First-principles data

According to GGA-PBEsol, ordered Ge0.2Si0.8C in P3m1, #156 (+1% biaxial strain in the (0001) plane) has a lattice strain Δd/d_0 of the (0001) planes of -0.210 %.
According to PBE+U, CsNiSi3O8 in C2, #5 has a ΔH_f of -2.69 eV per atom.
According to SevenNet-0 (machine-learned potential), ZnIn2SiO6 in P4/mmm, #123 has a lowest optical phonon frequency at Γ (imaginary shown as negative) of -263.8 cm-1.
At the GGA-PBE level, LaMnCrGe2 in I-4m2, #119 (remark: not the ground state) shows a volume per atom of 18.9 Å³ per atom.
At the r²SCAN level, HfN in P63/mmc (-0.8% uniaxial strain along [0001]) shows a lowest optical phonon frequency at Γ (imaginary shown as negative) of 143.1 cm-1.
According to GGA-PBE, ordered Ge0.5Si0.5O2 in Cmmm, #65 (at 2 GPa) has a cell parameter a of 6.105 Å, a cell length b of 6.178 Å, a lattice constant c of 2.797 Å, a density ρ of 5.185 g cm⁻³, a mean nearest-neighbour distance of 1.819 Å and a minimum distance from Si to its nearest neighbors of 1.807 Å.
At the MACE-MPA-0 (machine-learned potential) level, SnGe2O6 in C2, #5 (C2 order with 33% unlike pairs) shows a volume per atom of 15.7 Å³ per atom.
According to GGA-PBEsol, LiPd2Sn in Fm-3m, #225 has an elastic stiffness c44 of 62.97 GPa and a polycrystalline Poisson's ratio ν (Hill average) of 0.409.
According to MACE-MPA-0 (machine-learned potential), SrTiO3 in Amm2, #38 has a volume per atom of 12.4 Å³ per atom. As measured, SrTiO3 (Pm-3m) has a volume of 11.91 Å³/atom (diffraction).
According to PET-MAD-S 1.6 (machine-learned potential), HfNb2N3 in I4/mmm, #139 (-2% uniaxial strain along [001]) has a strain energy per atom of 5.820 meV atom⁻¹ and a longitudinal stress in uniaxial tension (+) or compression (−) of -8.654 GPa.
At the PET-MAD-S 1.6 (machine-learned potential) level, PbSi3C4 in Pmm2, #25 (on the lattice of SnSi3C4) (remark: without LO-TO splitting) shows a highest optical phonon frequency at Γ of 888 cm-1.
According to PW91, zinc-blende Sn0.5Ge0.5 has a volume per atom of 30.5 Å³ per atom.
According to GGA-PBEsol, a 2D sheet of ordered FeS0.5Se0.5 (+3% uniaxial strain along a shortest lattice vector) has a cell parameter a of 3.723 Å, a cell length b of 7.073 Å, a mean nearest-neighbour distance of 2.166 Å, a vertical height h between the lowest and highest atoms of 2.765 Å, a maximum distance from Fe to its first-shell neighbors of 2.592 Å and an in-plane strain perpendicular to the loading direction of -1.447 %.
According to revTPSS, ordered Cd0.5Mg0.5CS3 in R-3, #148 has a hole conductivity effective mass (directional harmonic mean) of 1.124 m0.
At the PW91+SOC level, ordered PtGe0.25Si0.75 in Pm, #6 (-2.4% biaxial strain in the (100) plane) shows a DOS within ~0.2 eV of E_F of 0.269 states/eV per atom.
At the GGA-PBEsol level, HfRhGe in P-62m, #189 (at 2 GPa) shows a volume per atom of 15.8 Å³ per atom.
At the BLYP level, SrMgVO4 in I4mm, #107 shows a magnetic moment per atom of 0.12 μ_B/atom.
At the GGA-PBE level, ordered Ga0.5Sc0.5N in P4/mmm, #123 shows a density ρ of 5.499 g cm⁻³, a mean nearest-neighbour distance of 2.203 Å, a cell parameter a of 3.115 Å, a lattice constant c of 4.440 Å and a mean bond length between the Ga site and its 6 nearest neighbours of 2.209 Å.
At the PBEsol+U level, MnGeO3 in R3c, #161 (at 7.5 GPa) (remark: not the ground state) shows a highest spin magnetic moment among all atomic sites of 4.624 μ_B. In the lab, MnGeO3 (orthopyroxene (enstatite type), Pbca) at ambient pressure shows an ordered moment of 4.37 μB (for Mn, 1.1 K, first Mn sublattice, neutron diffraction).
According to WC, SnPtS4 in P-3m1, #164 (remark: doubtful: it includes the strain energy of another functional's geometry) has a ΔH_f of -0.42 eV per atom.
At the MACE-MPA-0+D3(BJ) (machine-learned potential) level, Cd4Hg2SeS5 in P3m1, #156 shows an elastic stiffness c44 of 10.06 GPa, a polycrystalline Poisson's ratio ν (Hill average) of 0.396, a polycrystalline longitudinal elastic wave velocity v_l of 3.474 km s⁻¹, a transverse acoustic velocity v_T in polycrystalline form of 1.442 km s⁻¹ and a Debye temperature from elastic constants of 163.6 K.
According to GGA-PBE, ordered Sn0.25Ge1.75C in Cm, #8 has a volume per atom of 16.4 Å³ per atom.
According to GGA-PBE, W2B in Pbcn, #60 has a volume per atom of 13.2 Å³ per atom. Experiment gives W2B (I4/mcm) a volume of 12.26 Å³/atom (diffraction).
According to LDA, Ti5NbN6 in P-3m1, #164 has a volume per atom of 9.3 Å³ per atom.